{"compound": "Sb2SeS2", "system": "2D sheet, +1.5% biaxial strain in its plane", "method": "PBEsol+D3(BJ)", "mean electron mass [m_e]": 0.22}
{"compound": "C20H14N2", "space_group": "P-1", "method": "rVV10", "remark": "doubtful: the cell isn't fully relaxed", "mean electron mass [m_e]": 3.03}
{"compound": "Sn2Pt3SSe9", "space_group": "Cm, monoclinic", "method": "r2SCAN+D3(BJ)", "volume [Å³/atom]": 23}
{"compound": "GaB4AsSb4", "space_group": "R3m, rhombohedral", "method": "DFT-PBEsol", "computed band gap [eV]": 0.4}
{"compound": "BeMg4Te5", "space_group": "I-4, tetragonal", "method": "DD-PBE0", "computed smallest direct gap [eV]": 3.515}
{"compound": "Ag3Mn3VS8", "space_group": "R-3m, rhombohedral", "system": "+1.5% biaxial strain in the (0001) plane, other dimensions held", "method": "DFT-HSE06", "largest spin moment on one atom [μB]": 4.006}
{"compound": "Ti6IrBi", "space_group": "Pm-3, cubic", "system": "at 6 GPa", "method": "DFT-r2SCAN", "volume [Å³/atom]": 16}
{"compound": "Sr2Zn3Ga4Si", "space_group": "P-4m2, tetragonal", "system": "+1.6% biaxial strain in the (001) plane", "method": "DFT-r2SCAN", "mean in-plane stress, positive in tension [GPa]": 1.628}
{"compound": "Sn2AsTeSe3", "space_group": "C2, monoclinic", "method": "DFT-PBEsol", "volume [Å³/atom]": 28}
{"compound": "C18H10Te4", "space_group": "P-1, triclinic", "method": "DFT-r2SCAN", "computed band gap [eV]": 0.0}
{"compound": "GeSe", "space_group": "P63/mmc, hexagonal", "system": "-1.2% biaxial strain in the (10-10) plane", "method": "OFR2", "density of states within about 0.2 eV of the Fermi level [states/eV per atom]": 0.201, "mean Fermi velocity [10⁵ m/s]": 4.443, "energy relative to the unstrained cell [meV/atom]": 0.394, "mean in-plane stress, positive in tension [GPa]": -1.417}
{"compound": "RuO4", "space_group": "C2/c, monoclinic", "system": "at 6 GPa", "method": "r2SCAN+D3(BJ)", "lattice constant a [Å]": 8.634, "lattice constant b [Å]": 4.025, "lattice constant c [Å]": 7.779, "density [g/cm³]": 4.540, "mean distance to the nearest neighbour [Å]": 1.685, "shortest distance from O to its first shell of neighbours [Å]": 1.684, "experiment": "RuO4 (monoclinic, C2/c) at ambient pressure: density = 3.29 g/cm³ (relative density)"}
{"compound": "MnNi2", "space_group": "C2/m, monoclinic", "system": "+0.75% uniaxial strain along [010]", "method": "MEAM (force field)", "energy relative to the unstrained cell [meV/atom]": 0.354, "uniaxial stress, positive in tension [GPa]": 1.305}
{"compound": "AuTaF6", "space_group": "P42/mcm, tetragonal", "method": "DFT-r2SCAN", "mean electron mass [m_e]": 0.71}
{"compound": "C8H2Cl4O4", "space_group": "C2/m, monoclinic", "system": "on the lattice of C8H2Br4O4", "method": "rVV10", "computed band gap [eV]": 3.5}
{"compound": "Sr4CuAuAs2", "space_group": "P4/mmm, tetragonal", "method": "DFT-HSE06", "computed band gap [eV]": 0.4}
{"compound": "C7H10O5", "space_group": "P1, triclinic", "system": "at 3 GPa", "method": "rVV10", "volume [Å³/atom]": 7, "experiment": "C7H10O5 (P1) at ambient pressure: volume = 8.71 Å³/atom (100 K, diffraction)"}
{"compound": "RbCdSbCl6", "space_group": "P312, trigonal", "method": "ωB97X", "computed band gap [eV]": 8.8}
{"compound": "SrO2", "space_group": "Pnma, orthorhombic", "system": "+1.5% biaxial strain in the (010) plane", "method": "DFT-PBEsol", "volume [Å³/atom]": 17, "experiment": "unstrained SrO2 (I4/mmm): volume = 13.76 Å³/atom (diffraction)"}
{"compound": "MnRh4Au", "space_group": "P-1", "method": "SevenNet-l3i5 (machine-learned potential)", "elastic Debye temperature [K]": 313.7}
{"compound": "brookite TiO2", "system": "+0.75% uniaxial strain along [100]", "method": "DFT-r2SCAN", "hole mass (harmonic mean over directions) [m_e]": 1.533, "energy relative to the unstrained cell [meV/atom]": 0.336, "uniaxial stress, positive in tension [GPa]": 1.517, "experiment": "unstrained TiO2 (anatase, I41/amd): hole mass = 0.8 m_e (298 K)"}
{"compound": "HfTe", "space_group": "P4/nmm", "system": "+1.2% biaxial strain in the (001) plane", "method": "HSE06+D3(BJ)", "remark": "doubtful: it relaxed to a cell whose proportions differ from the given one's by over 8%", "computed band gap [eV]": 0.0}
{"compound": "VMo2Se4Te2", "space_group": "P3m1, trigonal", "method": "rev-vdW-DF2", "largest spin moment on one atom [μB]": 0.851}
{"compound": "Ti3MnS6", "space_group": "R-3, rhombohedral", "method": "MACE-MPA-0 (machine-learned potential)", "remark": "without LO-TO splitting", "top optical phonon [cm-1]": 356}
{"compound": "InGaP2", "space_group": "P3m1", "system": "+3% biaxial strain in the (0001) plane", "method": "r2SCAN-L", "computed smallest direct gap [eV]": 0.458, "experiment": "unstrained InGaP2 (alloy, F-43m): band gap = 1.9 eV (295 K)"}
{"compound": "CrFe3Te4", "space_group": "P-43m, cubic", "method": "DFT-r2SCAN", "net moment [μB/atom]": 1.5}
{"compound": "VO2", "space_group": "C2/m, monoclinic", "method": "DFT-HSE06", "volume [Å³/atom]": 10, "experiment": "VO2 (P21/c): volume = 9.79 Å³/atom (diffraction)"}
{"compound": "Nb4Ga2GeC", "space_group": "P-3m1", "method": "SevenNet-l3i5 (machine-learned potential)", "remark": "doubtful: it relaxed to a cell whose proportions differ from the given one's by over 8%", "energy of formation [eV/atom]": -0.4}
{"compound": "Ca2CoZnO2S2", "space_group": "P3m1, trigonal", "method": "WC", "net moment [μB/atom]": 0.4}
{"compound": "CuInSn", "space_group": "F-43m, cubic", "method": "DFT-PBEsol", "lowest optical phonon at the zone centre (negative if imaginary) [cm⁻¹]": 121.8}
{"compound": "Rh2Pt2Cu3", "space_group": "C2/m, monoclinic", "system": "on the lattice of Co2Pt2Cu3", "method": "DFT-PBEsol", "computed band gap [eV]": 0.0}
{"compound": "MnIr2Ga4", "space_group": "R-3m, rhombohedral", "method": "BEEF-vdW", "energy of formation [eV/atom]": -0.4}